Compound & Space group & System & Method & Remark & Result & lab value \\
\hline
Ni3GeTe2 & - & sheet, two layers, parallel, Te over Te & PBEsol+DMFT & - & largest lasting moment of a d shell in the paramagnet 0.079 μB; largest instantaneous moment of a d shell 0.991 μB; mass enhancement of the quasiparticles 1.246 & - \\
Y$_4$CdAuZn$_2$ & No. 25 & 1 + 1 superlattice & r2SCAN meta-GGA & - & mean distance from Cd to its 8 nearest neighbours 3.167 Å & - \\
Ag$_2$ScInS$_4$ & No. 17 & 2 + 2 superlattice & PET-MAD-S 1.6 (machine-learned potential) & - & formation energy -0.95 eV/atom & - \\
Zr2TeSeS2 & No. 10 & superlattice period 2 + 2 & HSE06+D3(BJ) & doubtful: the run may have ended in a false, metastable or unconverged electronic or spin state & calculated band gap 0.00 eV & - \\
Ta$_2$Zn$_3$Pt$_3$ & No. 25 & 1 + 1 superlattice & HISS & - & density of states within about 0.4 eV of the Fermi level 0.399 states/eV per atom & - \\
Sr2Mg2BiSb & I4mm & 1 + 1 superlattice & r2SCAN meta-GGA & - & calculated band gap 0.00 eV & - \\
MnCoFe$_6$Pd$_2$Ni$_2$ & No. 6 & 1 + 1 superlattice & PET-OMat-S (machine-learned potential) & - & shear modulus (Hill average) 70.65 GPa; Young's modulus (Hill average) 179.3 GPa; Poisson's ratio (Hill average) 0.269; longitudinal speed of sound in a polycrystal 5.016 km/s; transverse speed of sound in a polycrystal 2.819 km/s; elastic Debye temperature 406.5 K & - \\
CdZnS$_2$ & No. 160 & - & GGA-PBEsol & - & hole mass (harmonic mean over directions) 0.335 m_e & - \\
Zr2CuAs2 & P63/mmc & - & AM05 & - & calculated band gap 0.00 eV & - \\
Ge$_2$AsP & No. 38 & 3 + 3 superlattice & r2SCAN meta-GGA & - & formation energy 0.09 eV/atom & - \\
SrCaGe2O6 & Pmma & 2 + 2 superlattice & MACE-MPA-0 (machine-learned potential) & - & volume 11.2 Å³/atom & - \\
NiIrGe2 & Pmc21 & 1 + 1 superlattice & r2SCAN meta-GGA & - & formation energy -0.33 eV/atom & - \\
Sb$_3$TeS & No. 13 & 2 + 2 superlattice & PET-OMat-S (machine-learned potential) & - & formation energy -0.07 eV/atom & - \\
TiRu & No. 129 & - & r2SCAN meta-GGA & - & formation energy -0.34 eV/atom & TiRu (Pm-3m): formation enthalpy = -154 kJ/mol (by calorimetry) \\
α-PtO$_2$ & No. 164 & - & r2SCAN+rVV10 & - & volume 11.3 Å³/atom & - \\
NaSrHgBi & F-43m & - & HSE06 hybrid DFT & - & volume 31.0 Å³/atom & - \\
tetragonal VIr & - & - & r2SCAN meta-GGA & - & volume 13.7 Å³/atom & volume = 14.00 Å³/atom (diffraction) \\
Cu$_3$FeSe$_2$S$_2$ & No. 35 & 1 + 1 superlattice & DFT-LDA & - & magnetic moment 0.38 μB/atom & - \\
Al$_3$Ga$_3$N$_3$P$_2$As & No. 6 & 1 + 1 superlattice & WC & doubtful: it includes the strain energy of another functional's geometry & formation energy -0.59 eV/atom & - \\
ScZr3P2 & I4mm & - & r2SCAN meta-GGA & - & density of states within about 0.4 eV of the Fermi level 0.579 states/eV per atom & - \\
CeSnO$_4$ & No. 123 & 1 + 1 superlattice & MACE-MPA-0 (machine-learned potential) & - & formation energy -2.52 eV/atom & - \\
TaSeS & No. 8 & - & r2SCAN+D3(BJ) & - & lattice constant a 24.91 Å; lattice constant b 3.422 Å; lattice constant c 5.917 Å; density 7.716 g/cm³; mean distance to the nearest neighbour 2.499 Å; β of the conventional cell 94.78 ° & - \\
Hf$_3$Zr$_3$Pt$_4$Ni$_2$ & No. 2 & 2 + 2 superlattice & r2SCAN meta-GGA & - & formation energy -0.95 eV/atom & - \\
Rh$_3$Co & No. 221 & - & r2SCAN meta-GGA & - & density of states within about 0.4 eV of the Fermi level 0.980 states/eV per atom; spin polarisation near the Fermi level -32.22 %; largest spin moment on one atom 2.318 μB & - \\
cubic KTaO$_3$ & - & - & GGA-PBEsol & doubtful: two programs disagree under PBEsol & electron effective mass 0.38 m_e & electron mass = 0.8 m_e (perovskite, density-of-states, Seebeck coefficient) \\
HfLi$_2$AgAuHg & No. 6 & 1 + 1 superlattice & GGA-PBEsol & - & density of states within about 0.4 eV of the Fermi level 0.403 states/eV per atom & - \\
C15 ScAl$_2$ & No. 227 & - & GGA-PBEsol & - & bulk modulus 93 GPa & - \\
CaPd$_2$SiP & No. 107 & - & PBEsol+DMFT & - & largest lasting moment of a d shell in the paramagnet 0.006 μB; largest instantaneous moment of a d shell 0.703 μB; mass enhancement of the quasiparticles 1.015 & - \\
TaNbCr2C2 & P3m1 & - & PET-OMat-S (machine-learned potential) & - & shear modulus (Hill average) 98.90 GPa; Young's modulus (Hill average) 258.9 GPa; elastic constant C11 410.2 GPa; elastic constant C12 130.5 GPa; elastic constant C13 139.6 GPa; elastic constant C33 394.0 GPa & - \\
Sr2Pt6BC & P4mm & 2 + 2 superlattice & GGA-PBEsol & - & density of states within about 0.4 eV of the Fermi level 0.280 states/eV per atom & - \\
ZrNb$_2$Cd & No. 131 & - & SevenNet-l3i5 (machine-learned potential) & - & bulk modulus 144 GPa & - \\
LiTaO$_2$ & No. 194 & - & HSE06 hybrid DFT & - & volume 9.4 Å³/atom & - \\